First-principles data

Crystal	Space group	System	Functional	V/N [Å3/atom]	measured
zinc-blende ZnS	F4̄3m, no. 216	under biaxial strain of +1% in the (001) plane	CHGNet 0.3.0 (machine-learned potential)	20.4	unstrained ZnS (F-43m): volume 19.84 Å³/atom (diffraction)
Sr₄MgTi₃O₁₀	I4/mmm, no. 139	-	MACE-MPA-0 (machine-learned potential)	13.4	-
TaNbC₂	R3̄m, no. 166	+3% uniaxial deformation along [112̄0]	PBE	11.3	-
3R-WS2	R3m	-	LDA	16.9	volume 17.74 Å³/atom (diffraction)
Co₂GeSi	P2₁, no. 4	under biaxial strain of -1.6% in the (100) plane	PBEsol	11.1	-
gold dioxide (AuO₂)	Fmmm, no. 69	under biaxial strain of -3% in the (001) plane	LDA	13.6	-
K₃RbO₂	Pn3̄m, no. 224	at a pressure of 4 GPa	PBEsol	19.9	-
TeMoS₆	P4/mmm, no. 123	at a pressure of 5 GPa	PBEsol	26.5	-
TiSn	P3̄m1, no. 164	-	PBE	24.4	-
WMoN2	P-6m2	+2.4% biaxial strain in the (0001) plane	PBEsol	10.2	-
AgCuAl2	P-6m2	-0.5% biaxial strain in the (0001) plane	PBE	15.4	-
scandium aluminate (ScAlO₃)	R3, no. 146	under biaxial strain of -0.5% in the (0001) plane	PBEsol	9.9	unstrained ScAlO3 (Pnma): volume 9.30 Å³/atom (283 K, diffraction)